{"formula": "willemite-II Si3N4", "sg": "I-43d, #220", "case": "uniaxial strain ∥ [111]: -2.4%", "measured": "unstrained Si3N4 (P63/m): volume 10.39 Å³/atom (150 K, diffraction)", "xc": "GFN1-xTB (tight binding)", "volume [A^3/atom]": 10.3}
{"formula": "In2Al4N5Sb", "sg": "P3m1, #156", "case": "+1% biaxial strain parallel to (0001)", "xc": "rev-vdW-DF2", "volume [A^3/atom]": 14.8}
{"formula": "zinc-blende CdSe", "sg": "F-43m, #216", "measured": "CdSe (F-43m): Young's modulus 53 GPa (film, on GaSb (211)B substrate, nanoindentation); CdSe (P63mc): shear modulus 15.3 GPa, transverse speed of sound 1.622 km/s (polycrystal, 295 K, ultrasonic pulse-echo), Debye temperature 180 K", "xc": "RPBE", "arithmetic mean of the Voigt and Reuss shear moduli [GPa]": 13.78, "E_VRH [GPa]": 37.04, "elastic tensor component C44 [GPa]": 20.02, "transverse acoustic velocity v_T in polycrystalline form [km s⁻¹]": 1.658, "Debye temperature (elastic) [K]": 175.2}
{"formula": "Na2ZnSe2", "sg": "Ibam, #72", "xc": "DFT-LDA", "volume [A^3/atom]": 22.2}